Computed values

With GGA-PBE, we obtain for a (100)-oriented SnMgO2 surface (No. 129) (4.7 Å film) a WF of 4.4 eV. In the lab, bulk YZnAsO (P4/nmm) shows a band gap of 1.9 eV (optical). With HSE06@PBE, we obtain for a (100)-oriented YZnAsO surface (No. 129) (4.0 Å film) a theoretical minimum vertical band gap of 1.735 eV. With GGA-PBEsol, we obtain for a (110)-oriented CsLiCrO4 surface (No. 216) (14.5 Å film) (remark: doubtful: it includes the strain energy of another functional's geometry) a γ_surf of 0.3 J m⁻². Calculations on a boron-on-silicon substitution in rutile-type SiO2 (1 in 8) with DFT-LDA (remark: doubtful: it includes the strain energy of another functional's geometry) yield a ΔE_sub of 5.2 eV. Calculations on Ta2BP (R-3m) with AM05 yield a mean density of states in a window of roughly ±0.4 eV centred on EF of 0.380 states/eV per atom. Calculations on a sheet of P2Se3 (P21/c) (3 layers) with r²SCAN+D3(BJ) yield a theoretical energy gap of 1.8 eV. With GGA-PBEsol, we obtain for a (010)-oriented ordered Si0.25Ge0.75 surface (No. 44) (6.5 Å film, hydrogen-capped) a conduction band minimum below the vacuum level of 3.7 eV. Experiment gives Si (Fd-3m) a vacancy formation energy of 4 eV (high-purity bulk, sealed in hydrogen atmosphere). With SCC-DFTB (tight binding), we obtain for a neutral vacancy in hexagonal diamond Si (48-atom cell, from the pure elements) a formation energy of 4.4 eV. Measurements on Ta2O5 (Pmmm) find a volume of 12.73 Å³/atom (diffraction). With RPBE, we obtain for Ta2O5 (No. 65) a mean atomic volume of 14 Å3/atom. Calculations on a (111)-oriented fluorite-type BaCl2 surface (17.1 Å film) with GGA-PBE yield a valence band maximum below the vacuum level of 7.1 eV. With MACE-MPA-0 (machine-learned potential), we obtain for ordered Na0.5Li1.5SbNbO6 (No. 146) an E_f of -2.2 eV/atom. Calculations on LuFeGaO4 (No. 8) with AM05 (remark: doubtful) yield a mean density of states in a window of roughly ±0.4 eV centred on EF of 0.427 states/eV per atom and a spin polarization ratio near the Fermi energy of -95.53 %. Calculations on a (110)-oriented Li2PtSb surface (No. 216) (6.7 Å film) with GGA-PBE yield a mean density of states in a window of roughly ±0.2 eV centred on EF of 0.561 states/eV per atom. Measurements on BaS (Fm-3m) find a band gap of 3.78 eV. Calculations on rock-salt BaS (Fm-3m) with PBE0 yield a theoretical widest DOS gap near the Fermi level EF of 3.896 eV and a theoretical electronic gap between occupied and empty levels of 3.896 eV. Calculations on a (11-20)-oriented ordered Al0.5Ga0.5N surface (No. 156) (4.7 Å film) with PBE0@PBE yield a valence band maximum below the vacuum level of 6.7 eV. Calculations on NbNO (No. 109) with GGA-PBE yield a unit-cell edge length a of 3.933 Å, a lattice parameter c of 10.38 Å, a ρ_calc of 5.085 g/cm^3, a mean NN distance of 1.939 Å and a minimum atomic pair distance r_min of 1.922 Å.